Simulation summary

Formula  Space group  System  Functional  Remark  Volume [Å³ per atom]  expt.
BaCaMg$_2$Zn$_2$  Amm2, #38  -1% equibiaxial strain in (100)  DFT-PBE  -  26  -
Ge$_5$Sn$_3$  Pm, #6  -  DFT-PBEsol  -  27  -
Al$_3$Cu$_2$Ir  P4/mmm, #123  -  DFT-PBEsol  -  13  -
Mo2SSe3  P-6m2  +0.75% biaxial strain in the (0001) plane  GFN1-xTB (tight binding)  doubtful: it relaxed to a cell whose proportions differ from the given one's by over 8%  20  -
CuCo7  P4/mmm  -  DFT-PBEsol  -  10  -
ZnPb3  P63/mmc  -  DFT-r2SCAN  -  28  -
erbium cobalt tin germanide ErCo6Sn2Ge4  P6/mmm, #191  -  DFT-PBE  -  15  -
Ir$_2$Si$_2$Zn  P$\bar{3}$m1, #164  +0.5% equibiaxial strain in (0001)  PET-MAD-S 1.6 (machine-learned potential)  -  15  -
AlO$_3$Y  R$\bar{3}$c, #167  -  DFT-r2SCAN  -  10  AlO3Y (P63/mmc): volume = 12.34 Å³/atom (diffraction)
CuInLiS$_3$  Imm2, #44  at p = 1.5 GPa  DFT-PBE  -  19  -
GaAl2P3  P3m1  -  SevenNet-0 (machine-learned potential)  -  21  -
InAg3Li4S4  P-43m  -  MACE-MPA-0 (machine-learned potential)  -  20  -